Bulk modulus: theory against experiment

### CaTiSiO5 (C2/c)
| source | value | notes |
|---|---|---|
| LDA | 138 GPa | calculated |
| PBEsol | 129 GPa | calculated |
| HSE06 | 136 GPa | calculated |
| PBE | 121 GPa | calculated |
| PBE0 | 136 GPa | calculated |
| experiment | 131.4 GPa | titanite structure, A2/a, isothermal, high-pressure phase, fit to data above 3.6 GPa, K' fixed at 4, high-pressure X-ray diffraction |

### cubic SrSi2
| source | value | notes |
|---|---|---|
| r²SCAN+rVV10 | 65 GPa | calculated |
| r²SCAN | 63.3 GPa | calculated |
| PBEsol | 63.17 GPa | calculated |
| PET-OMAD-S (machine-learned potential) | 58.16 GPa | calculated |
| PBE | 58.56 GPa | calculated |
| experiment | 50.3 GPa | SrSi2 type |

### NdCoAsO (P4/nmm)
| source | value | notes |
|---|---|---|
| r²SCAN | 104 GPa | calculated |
| experiment | 111.2 GPa | powder, 300 K, synchrotron XRD in a diamond anvil cell to 23.6 GPa |

### delafossite CuGaO2
| source | value | notes |
|---|---|---|
| AM05 | 162.2 GPa | calculated |
| r²SCAN | 175 GPa | calculated |
| PET-OMAD-S (machine-learned potential) | 162.3 GPa | calculated |
| PBEsol | 166.9 GPa | calculated |
| HSE06 | 170 GPa | calculated |
| experiment | 202 GPa | delafossite, powder |

### MnP-type FeS (Pnma)
| source | value | notes |
|---|---|---|
| r²SCAN+rVV10 | 90 GPa | calculated |
| experiment | 35 GPa | MnP type, single crystal, 298 K, high-pressure phase, extrapolated to zero pressure, diamond-anvil XRD compression |

### B2 FeCo
| source | value | notes |
|---|---|---|
| PBE | 191.1 GPa | calculated |
| PBEsol | 217.5 GPa | calculated |
| LDA | 235.5 GPa | calculated |
| MACE-MPA-0 (machine-learned potential) | 212.2 GPa | calculated |
| r²SCAN | 201 GPa | calculated |
| experiment | 188 GPa | 300 K |

### PbCl2-type BaF2
| source | value | notes |
|---|---|---|
| r²SCAN | 61 GPa | calculated |
| PET-OMAD-S (machine-learned potential) | 55.66 GPa | calculated |
| the RPA on the bulk modulus (on r²SCAN's orbitals) | 58.5 GPa | calculated |
| PBEsol | 59.22 GPa | calculated |
| r²SCAN+rVV10 | 66 GPa | calculated |
| experiment | 51 GPa | PbCl2 type |
| experiment | 79 GPa | PbCl2 type |

### fluorite-type PbO2
| source | value | notes |
|---|---|---|
| r²SCAN+rVV10 | 169 GPa | calculated |
| r²SCAN | 162 GPa | calculated |
| experiment | 181 GPa | CaF2 type |